Simulation summary

| crystal | symmetry | case | theory | remark | result | experimental value |
|---|---|---|---|---|---|---|
| tetradymite-type Sb₂SeTe₂ | R3̄m | - | rev-vdW-DF2 | - | cell length a 4.229 Å; length of lattice vector c 29.85 Å; density 6.225 g/cm3; average distance from each atom to its closest neighbor 3.011 Å | a = 4.178, c = 29.896 Å (rhombohedral tetradymite, 300 K, hexagonal setting, powder XRD) |
| magnesium metagermanate ilmenite | - | +1.5% uniaxial strain along [11-20] | LDA | - | cell length a 4.919 Å; length of lattice vector c 13.56 Å; density 5.030 g/cm3; average distance from each atom to its closest neighbor 1.890 Å; distance from germanium to the closest atom in its first coordination shell 1.857 Å; maximum distance from Ge to its first-shell neighbors 1.960 Å | MgGeO3 (ilmenite, R-3): a = 4.936, c = 13.76 Å (high-pressure form); unstrained MgGeO3 (ilmenite, R-3): density = 4.97 g/cm³ |
| W₆Mo | R3̄ | +1.5% biaxial strain in the (0001) plane | r2SCAN | - | cell length a 12.05 Å; length of lattice vector c 2.712 Å; density 17.52 g/cm3; average distance from each atom to its closest neighbor 2.712 Å; distance from tungsten to the closest atom in its first coordination shell 2.712 Å; maximum distance from W to its first-shell neighbors 2.783 Å | - |
| TiCrAlC | P3m1 | - | PBEsol | - | cell length a 2.916 Å; length of lattice vector c 26.19 Å; density 4.781 g/cm3; average distance from each atom to its closest neighbor 2.173 Å; distance from titanium to the closest atom in its first coordination shell 2.064 Å; maximum distance from Ti to its first-shell neighbors 2.068 Å | - |
| SnSiGe₂ | I4̄2d | +3% biaxial strain in the (001) plane | PBEsol | - | cell length a 5.998 Å; length of lattice vector c 11.26 Å; density 4.789 g/cm3; average distance from each atom to its closest neighbor 2.491 Å; distance from tin to the closest atom in its first coordination shell 2.668 Å; maximum distance from Sn to its first-shell neighbors 2.668 Å | - |
| Ru₂Br₃I₃ | Amm2 | +2.4% biaxial strain in the (100) plane | PBE+D3(BJ) | - | cell length a 5.946 Å; b-axis lattice constant 11.75 Å; length of lattice vector c 6.829 Å; density 5.724 g/cm3; average distance from each atom to its closest neighbor 2.582 Å; distance from ruthenium to the closest atom in its first coordination shell 2.539 Å | - |
| strontium manganese trioxide | C222₁ | - | PBEsol | not the ground state | cell length a 5.436 Å; b-axis lattice constant 9.375 Å; length of lattice vector c 9.073 Å; density 5.474 g/cm3; average distance from each atom to its closest neighbor 1.994 Å; distance from oxygen to the closest atom in its first coordination shell 1.848 Å | a = 5.444, b = 9.421, c = 9.063 Å (4-layer polytype, powder, 100 K, combined neutron and synchrotron X-ray Rietveld refinement, on the paper's own axes) |
| SrCuSb | P6₃/mmc | -2% uniaxial strain along [0001] | r2SCAN | - | cell length a 4.529 Å; length of lattice vector c 8.719 Å; density 5.853 g/cm3; average distance from each atom to its closest neighbor 2.878 Å; distance from antimony to the closest atom in its first coordination shell 2.615 Å; maximum distance from Sb to its first-shell neighbors 2.615 Å | unstrained SrCuSb (P63/mmc): a = 4.527, c = 8.749 Å (295 K, powder XRD) |
| Re4S5Se3 | Pm | -1.5% biaxial strain in the (001) plane | PBE+D3(BJ) | - | cell length a 5.664 Å; b-axis lattice constant 3.006 Å; length of lattice vector c 12.66 Å; density 8.796 g/cm3; average distance from each atom to its closest neighbor 2.414 Å; distance from rhenium to the closest atom in its first coordination shell 2.361 Å | - |
| diamond (carbon) | - | - | PBE | - | cell length a 3.573 Å; density 3.497 g/cm3; average distance from each atom to its closest neighbor 1.547 Å | a = 3.567 Å (diamond, 298 K, natural specimen, X-ray diffraction), density = 3.52 g/cm³ (diamond, 300 K) |
| NaLaZr₂O₆ | Pmm2 | - | PBEsol | - | cell length a 4.070 Å; b-axis lattice constant 8.260 Å; length of lattice vector c 4.138 Å; density 5.256 g/cm3; average distance from each atom to its closest neighbor 2.127 Å | - |
| HfGeSi | Fdd2 | at 1.5 GPa | PBE | - | cell length a 5.129 Å; b-axis lattice constant 9.023 Å; length of lattice vector c 8.728 Å; density 9.182 g/cm3; average distance from each atom to its closest neighbor 2.677 Å | - |
| zincblende aluminium phosphide | F4̄3m | at 6 GPa | PBEsol | - | cell length a 5.358 Å; density 2.503 g/cm3; average distance from each atom to its closest neighbor 2.320 Å; distance from aluminum to the closest atom in its first coordination shell 2.320 Å; maximum distance from Al to its first-shell neighbors 2.320 Å; relative volume change -5.914 % | AlP (cubic, F-43m) at ambient pressure: a = 5.451 Å, density = 2.4 g/cm³ (300 K) |
| CuAlCr₄S₈ | F4̄3m | -1% uniaxial strain along [111] | PBE | - | cell length a 9.947 Å; density 3.745 g/cm3; average distance from each atom to its closest neighbor 2.316 Å; distance from aluminum to the closest atom in its first coordination shell 2.284 Å; maximum distance from Al to its first-shell neighbors 2.293 Å; mean transverse strain ε_trans 0.278 % | unstrained CuAlCr4S8 (F-43m): a = 9.941 Å (300 K, synchrotron powder XRD) |
| fluorite calcium difluoride | - | - | PBEsol | - | cell length a 5.412 Å; density 3.271 g/cm3; average distance from each atom to its closest neighbor 2.344 Å | a = 5.463 Å (cubic, 300 K), density = 3.18 g/cm³ (natural) |
| CrTiCN | Cm | - | PBEsol | - | cell length a 5.061 Å; b-axis lattice constant 2.991 Å; length of lattice vector c 5.043 Å; density 5.828 g/cm3; average distance from each atom to its closest neighbor 2.052 Å; conventional unit-cell parameter β 110.0 deg | - |
| TaWMo | Fmm2 | -3% uniaxial strain along [100] | PBE | - | cell length a 3.115 Å; b-axis lattice constant 4.636 Å; length of lattice vector c 13.66 Å; density 15.51 g/cm3; average distance from each atom to its closest neighbor 2.728 Å; distance from molybdenum to the closest atom in its first coordination shell 2.702 Å | - |
| Ti₃PtSi₄ | Pm | - | PBEsol | - | cell length a 4.925 Å; b-axis lattice constant 3.716 Å; length of lattice vector c 6.331 Å; density 6.466 g/cm3; average distance from each atom to its closest neighbor 2.463 Å; conventional unit-cell parameter β 91.64 deg | - |
| Cd₅SeTe₄ | R3m | - | PBEsol | - | cell length a 4.542 Å; length of lattice vector c 55.57 Å; density 5.778 g/cm3; average distance from each atom to its closest neighbor 2.760 Å | - |
| Rb₂NaV₃F₁₂ | R3̄m | - | PBE+U | - | cell length a 7.620 Å; length of lattice vector c 18.20 Å | - |
| KFeCl₃ | Pnma | -1.5% biaxial strain in the (010) plane | PBEsol | - | cell length a 8.455 Å; b-axis lattice constant 3.777 Å; length of lattice vector c 13.97 Å; density 2.996 g/cm3; average distance from each atom to its closest neighbor 2.535 Å; distance from potassium to the closest atom in its first coordination shell 3.116 Å | KFeCl3 (Pnma): a = 8.715, b = 3.845, c = 14.15 Å (diffraction, on the paper's own axes) |
| SnGe3Si12 | R3m | -1.5% biaxial strain in the (0001) plane | r2SCAN | - | cell length a 3.863 Å; length of lattice vector c 77.50 Å; density 3.351 g/cm3; average distance from each atom to its closest neighbor 2.366 Å; distance from germanium to the closest atom in its first coordination shell 2.377 Å; maximum distance from Ge to its first-shell neighbors 2.406 Å | - |
| Sn₃ZnO₄ | R3m | at 1 GPa | rev-vdW-DF2 | - | cell length a 3.721 Å; length of lattice vector c 33.40 Å; density 6.040 g/cm3; average distance from each atom to its closest neighbor 2.149 Å; distance from zinc to the closest atom in its first coordination shell 2.013 Å; maximum distance from Zn to its first-shell neighbors 2.168 Å | - |
| LaLuAl₂O₆ | Imm2 | - | PBE | - | cell length a 5.334 Å; b-axis lattice constant 7.526 Å; length of lattice vector c 5.321 Å; density 7.210 g/cm3; average distance from each atom to its closest neighbor 1.989 Å | - |